Calculated properties

Ni2Pd (Immm, no. 71) (-1% biaxial strain parallel to (010)) was studied in MEAM (force field), where its average volume per atom equals 12.3 Å3/atom.

In the lab, CdS (F-43m) shows a volume of 24.81 Å³/atom (diffraction). CdS (P6_3mc, no. 186) was studied in MACE-MPA-0 (machine-learned potential), where its average volume per atom equals 26.3 Å3/atom.

AgCs2SbBr6 double perovskite (Fm-3m, no. 225) was studied in SevenNet-l3i5 (machine-learned potential), where its average volume per atom equals 36.7 Å3/atom.

NbCu3O4 (P-43m, no. 215) was studied in DFT (PBEsol), where its average volume per atom equals 16.6 Å3/atom.

CdSnO3 (C2/m) was studied in DFT (PBEsol), where its average volume per atom equals 13.7 Å3/atom.

CoZnTe2 (Pmmm, no. 47) was studied in MACE-MPA-0 (machine-learned potential), where its average volume per atom equals 21.1 Å3/atom.

Within PET-OMAD-S (machine-learned potential), W2HfTa2C5 (C2/m, no. 12) is found to have an average volume per atom of 10.9 Å3/atom.

MoWO6 (P4/nmm, no. 129) (-1.5% biaxial strain parallel to (001)) was studied in PET-OMat-S (machine-learned potential), where its average volume per atom equals 14.1 Å3/atom.

PbCdS2 (P3m1) was studied in DFT-LDA, where its average volume per atom equals 28.2 Å3/atom.

Na4Mg2SeS3 (Amm2) was studied in DFT (PBEsol), where its average volume per atom equals 25.4 Å3/atom.

Within DFT (PBE), In3GaSb4 (P-43m) is found to have an average volume per atom of 34.8 Å3/atom.

Within DFT-LDA, CrHfSb2 (P-3m1, no. 164) is found to have an average volume per atom of 21.2 Å3/atom.

AlGa2InSb4 (Cm, no. 8) (under an applied pressure of 4.5 GPa) was studied in DFT (PBE), where its average volume per atom equals 28.9 Å3/atom.

Measurements on AgF2 (Pbca) find a volume of 13.80 Å³/atom (diffraction). Within optB88-vdW, α-AgF2 (remark: doubtful: the cell may not be fully relaxed) is found to have an average volume per atom of 14.1 Å3/atom.

In the lab, KO4Cl (F-43m) shows a volume of 17.37 Å³/atom (diffraction). KO4Cl (F-43m, no. 216) was studied in DFT (PBE), where its average volume per atom equals 18.5 Å3/atom.

AgYO2 (P6_3/mmc, no. 194) was studied in PET-OMAD-S+D3(BJ) (machine-learned potential), where its average volume per atom equals 15.8 Å3/atom.

Within PET-OMat-S (machine-learned potential), In2AlAs3 (I-4m2) (-1.2% biaxial strain in the (110) plane) is found to have an average volume per atom of 27.1 Å3/atom.

Within DFT (PBEsol), BaVO2S (Pmm2) (spins ferromagnetic) is found to have an average volume per atom of 17.0 Å3/atom.

Within SevenNet-0 (machine-learned potential), BaPbTi2O6 (Pmm2) (+2% uniaxial strain along [001]) (remark: doubtful: it relaxed to a cell whose proportions differ from the given one's by over 8%) is found to have an average volume per atom of 14.3 Å3/atom.

Within PBE+U, PbPdGd (P6_3/mmc, no. 194) is found to have an average volume per atom of 23.9 Å3/atom.

Within rSCAN, AlGaP2 (P-4m2, no. 115) (uniaxial strain ∥ [100]: +0.75%) is found to have an average volume per atom of 20.4 Å3/atom.

HfTa2C3 (C2/m) (-1.5% uniaxial strain along [010]) was studied in DFT (PBE), where its average volume per atom equals 11.5 Å3/atom.

LiMn3Fe2O8 (R3m) (at 3 GPa) was studied in SevenNet-l3i5 (machine-learned potential), where its average volume per atom equals 10.7 Å3/atom.

Within DFT (PBEsol), Zn2AsF (R3m, no. 160) is found to have an average volume per atom of 16.2 Å3/atom.